First-principles data

Q: What does HSE06@PBE give for cubic perovskite calcium metastannate (space group Pm3̄m)?
A: The calculated minimum direct band gap is 4.519 eV.

Task: estimate the DFT (LDA) result for SbAlSeTe₂ (space group R3m).
Answer: atomic volume 26.7 Å³ per atom

Task: estimate the vdW-DF result for cubic SrTiO3 (space group Pm-3m) (+2% uniaxial strain along [001]) (remark: without LO-TO splitting).
Answer: highest Γ-point phonon frequency 500 cm^-1
In experiments on unstrained SrTiO3 (cubic perovskite, Pm-3m), the highest zone-centre phonon is 546 cm⁻¹ (earlier experimental reports).

Q: What does vdW-DF2 give for Tl2SbBi (space group P4/mmm) (remark: doubtful)?
A: The average vF is 6.762 10⁵ m/s.